compound; symmetry; theory; result; experimental value
FeNi2B2; C2/m; MS0; magnetic moment 0.4 μB per atom; -
LaMn7O12; Im-3; HSE03; largest spin moment on one atom 3.685 μB; LaMn7O12 (C2/m): ordered moment = 3.86 μB (for Mn, the largest, on the A-site manganese, at 1.5 K, by neutron diffraction, on a powder)